First-principles data

When a sheet of MoSeTe in Pmn21, #31 (number of layers: 2) is calculated with DFT-r2SCAN (remark: doubtful), the ionization energy is 5.09 eV.
We ran DFT-PBEsol on the (11-20) face of Bi2Te3-type indium(III) telluride (film 8.6 angstroms in thickness) and found that its ionization energy is 4.93 eV.
We ran DFT-r2SCAN on the (001) surface of KF in Fm-3m (16.0 Å film) and found that its ionization energy is 6.37 eV. In experiments on KF (Fm-3m), the ionisation energy is 10.44 eV (photoelectric threshold).
When the (11-20) face of PbSnSeTe in R3m, #160 (film 8.8 angstroms in thickness) is calculated with DFT (LDA), the ionization energy is 4.83 eV.
We ran HSE06@PBE on the (100) face of Ga4AlPAs4 in Imm2, #44 (film 4.0 angstroms in thickness) and found that its ionization energy is 5.81 eV.
When the (10-10) face of wurtzite zinc oxide in P63mc, #186 (film 5.7 angstroms in thickness) is calculated with DFT-PBEsol, the ionization energy is 6.09 eV. In experiments on it, the ionisation energy is 8 eV ((10-10) face).
We ran MS2 on a (110) film of gallium nitride (roughly 11 Å in thickness, outermost Ga sites occupied by In) and found that its ionization energy is 4.77 eV.
When the (010) face of GeSiO4 in Cmmm, #65 (film 6.2 angstroms in thickness) is calculated with DFT-PBE, the ionization energy is 7.96 eV.
We ran HSE06@PBE on the (0001) face of beta-germanium nitride (film 4.6 angstroms in thickness) and found that its ionization energy is 6.91 eV.
We ran DFT-HSE06 on a sheet of platinum disulfide in P-3m1, #164 (number of layers: 2) and found that its ionization energy is 6.08 eV.
When the (11-20) face of Cd2PCl in R3m, #160 (film 10.8 angstroms in thickness) is calculated with BLYP, the ionization energy is 4.71 eV.
We ran PBE+U on the (110) surface of anatase TiO2 in I41/amd (6.7 Å film) and found that its ionization energy is 6.44 eV. In the lab, TiO2 (anatase, I41/amd) shows an ionisation energy of 7.3 eV (valence band maximum relative to vacuum).
When a sheet of Bi2Te2Se in R-3m (1 layer) is calculated with PBE+D3(BJ), the ionization energy is 5.36 eV.
When the (010) face of AgTlSe in Pnma, #62 (film 9.2 angstroms in thickness) is calculated with DFT-PBEsol, the ionization energy is 4.85 eV.
We ran DFT (LDA) on the (110) face of cubic boron arsenide in F-43m, #216 (film 15.3 angstroms in thickness) and found that its ionization energy is 5.22 eV.
When the (11-20) face of MgCd2ZnS4 in P3m1, #156 (film 10.0 angstroms in thickness) is calculated with HSE06@PBE, the ionization energy is 6.72 eV.